First-principles data

ordered Hf₀.₅Ti₀.₅O₂ (R3̄m); HSE06; theoretical smallest direct gap 3.336 eV
In1 Li1 O2 (R3̄m); PBEsol; theoretical smallest direct gap 1.894 eV
Al1 La2 O6 Sc1 (R3̄), (0001) biaxial strain, ε = +0.8%; PBEsol; static dielectric constant 33.3
Ge2 Ni3 Pd1 Si2 (Pm), (010) biaxial strain, ε = +1.5%; PBE; volume 13.8 Å³ per atom
Cd2 S3 Se1 Sn2 (Pm); MACE-MPA-0 (machine-learned potential); volume 23.7 Å³ per atom
Pt1 Si1 (F4̄3m), at p = 12 GPa; PET-OMat-S (machine-learned potential); volume 18.4 Å³ per atom; vs measured: Pt1 Si1 (Pnma) at ambient pressure: volume = 14.95 Å³/atom (diffraction)
Ag3 In1 (Cmmm); LAK (remark: doubtful: it includes the strain energy of another functional's geometry); formation energy 0.16 eV per atom
WC-type MoN (P-6m2); SevenNet-0 (machine-learned potential); energy relative to the P63mc structure 63.57 meV/atom
Hf1 O4 Sn1 (Pnc2); PBEsol; theoretical smallest direct gap 2.700 eV
ordered Ge₀.₇₅Si₀.₂₅O₂ (P2/m), (100) biaxial strain, ε = +1%; rigid-ion Morse (force field); energy relative to the unstrained cell 3.056 meV/atom; mean in-plane stress, positive in tension 5.307 GPa
Hf1 I2 P2 Si1 (Pm), at p = 0.5 GPa; SCAN (remark: doubtful: the gap is so narrow that the bands may be crossed or inverted); theoretical smallest direct gap 1.009 eV
Mo1 Nb2 O8 W1 (C2/m), (100) biaxial strain, ε = +2.4%; PBE; volume 11.8 Å³ per atom
Sc2InN3 (I4/mmm); LAK; theoretical band gap 1.18 eV
B2 Co1 Mn1 (I4̄m2); SevenNet-l3i5 (machine-learned potential); bulk modulus 243 GPa
Fe1 Na4 O3 (Cc), +2% axial strain in the [001] direction; r2SCAN (remark: doubtful); hole mass (harmonic mean over directions) 2.792 m_e
Cu2 Ga1 In1 O4 (Pnnm); PBE; electron effective mass 0.45 electron masses
wurtzite InP; B3LYP; theoretical band gap 1.79 eV; vs measured: InP (P63mc): band gap = 1.42 eV (nanostructure, 300 K, photoluminescence)
Pb3 Sr1 (Pm3̄m), +3% (111) biaxial strain, out-of-plane dimension fixed; PET-OMAD-S (machine-learned potential); energy relative to the unstrained cell 13.42 meV/atom; mean in-plane stress, positive in tension 2.168 GPa
Al3 Ga1 P2 Sb2 (R3m); PBE; volume 25.4 Å³ per atom
CdHgZnS3 (P3m1); PBE; hole mass (harmonic mean over directions) 0.195 m_e; shear modulus (Hill average) 19.53 GPa; Young's modulus (Hill average) 52.51 GPa; elastic constant C11 84.10 GPa; elastic constant C12 41.21 GPa
H3 Na1 O1 V1 (P1̄); HSE06 (remark: not the ground state); largest spin moment on one atom 0.752 μB
Ag1 Au1 Ba2 Bi2 (P6̄m2), -3% uniaxial deformation along [0001], cell otherwise fixed; LDA (remark: without LO-TO splitting); highest zone-center phonon 141 cm⁻¹
diamond-cubic Ge (Fd-3m); r2SCAN (remark: without LO-TO splitting); highest zone-center phonon 296 cm⁻¹; vs measured: highest zone-centre phonon = 300.7 cm⁻¹ (diamond, single crystal, 298 K, Raman scattering)
Y2GeMoS8 (I-4m2), -3% biaxial strain in the (001) plane; B3LYP; theoretical band gap 1.85 eV